DFT results

GGA-PBE predicts that stannic oxide (Fd-3m) has a ρ of 5.395 g cm⁻³, an avg. NN distance r$_{NN}$ of 2.129 Å, a unit-cell parameter a of 9.054 Å and a mean distance between the oxygen site and the 3 closest atoms of 2.129 Å. Experiment gives SnO2 (tetragonal, P42/mnm) a density of 6950 kg/m³ (293 K).

GGA-PBEsol gives Ti$_3$V$_3$Al$_2$C$_4$ (P3m1) a density of states within about 0.4 eV of the Fermi energy of 0.380 states/eV per atom.

GGA-PBE gives wurtzite Si$_{0.5}$Ge$_{0.5}$ (-4.5% [11-20] uniaxial strain) (remark: without LO-TO splitting) an ω$_{max}$(Γ) of 408 cm^-1. When Si0.5Ge0.5 (diamond-type random alloy, Fd-3m) is measured, the highest zone-centre phonon is 490 cm⁻¹ (film, 300 K, Raman scattering).

GGA-PBEsol predicts that Fe$_6$Co$_5$Ni (Pmmm) ([010], [100] shear strain component = +3%) has a density of states within about 0.4 eV of the Fermi energy of 0.901 states/eV per atom, a spin polarization near the Fermi level of -63.54 %, a maximum spin magnetic moment on a single atom of 2.706 μB, an E(ε) − E(0) of 4.581 meV atom⁻¹ and a τ of 4.302 GPa.

LDA gives NiAs-type molybdenum mononitride (+1.2% [0001] uniaxial strain) a density of states within about 0.2 eV of the Fermi energy of 0.466 states/eV per atom, a ⟨v$_F$⟩ of 7.017 10⁵ m/s, an E(ε) − E(0) of 2.950 meV atom⁻¹ and a longitudinal stress in uniaxial tension (+) or compression (−) of 7.952 GPa.

PBE+D3(BJ) predicts that Mo2ReS6 (P3m1) (biaxial ε_∥ = -1.5%, (0001) plane) has a strain perpendicular to the (0001) plane of 1.363 %.

MACE-MPA-0 (machine-learned potential) gives ordered Si$_{0.5}$Sn$_{0.5}$ZrO$_4$ (Amm2) a lowest ω$_{opt}$(Γ) (< 0 if imaginary) of 88.18 cm^-1.

HSEsol predicts that Sb$_6$C$_5$O$_5$ (Cm) has a calculated bandgap of 0.57 eV.

r²SCAN gives ordered Hf$_{0.4}$Zr$_{0.6}$O$_2$ (I4/mmm) (biaxially strained by -1.5% in the (001) plane) a calculated bandgap of 3.75 eV.

RPBE predicts that HfTeF2 (P4/mmm) has an atomic volume of 24.8 Å³ per atom.

GGA-PBEsol predicts that ScTaB$_2$ (Pmn2$_1$) (under uniaxial strain of +1.5% in the [010] direction, other dimensions fixed) has an avg. NN distance r$_{NN}$ of 2.146 Å, a distance from tantalum to the closest atom in its first coordination shell of 2.393 Å and a maximum distance from Ta to its first-shell neighbors of 2.622 Å.

RPBE predicts that AuAg2Cd (Fm-3m) has an atomic volume of 19.3 Å³ per atom.

LDA+U predicts that NaGdO$_2$ (I4$_1$/amd) (+3% biaxial strain parallel to (001), zero out-of-plane strain) has a maximum spin magnetic moment on a single atom of 6.863 μB.

SevenNet-0 (machine-learned potential) gives ordered Ba$_{0.5}$Sr$_{0.5}$ZrO$_3$ (I-42m) an atomic volume of 14.9 Å³ per atom.

PET-OMAD-S (machine-learned potential) gives ordered BaZr$_{0.5}$Ti$_{0.5}$Se$_3$ (P-3m1) a lowest ω$_{opt}$(Γ) (< 0 if imaginary) of -36.99 cm^-1.

PET-MAD-S 1.6 (machine-learned potential) predicts that ordered Sc$_{0.5}$In$_{0.5}$N (C2/m) (biaxially strained by +0.5% in the (001) plane) has an E(ε) − E(0) of 0.665 meV atom⁻¹ and a mean in-plane stress σ$_∥$ (positive = tensile) of 1.788 GPa.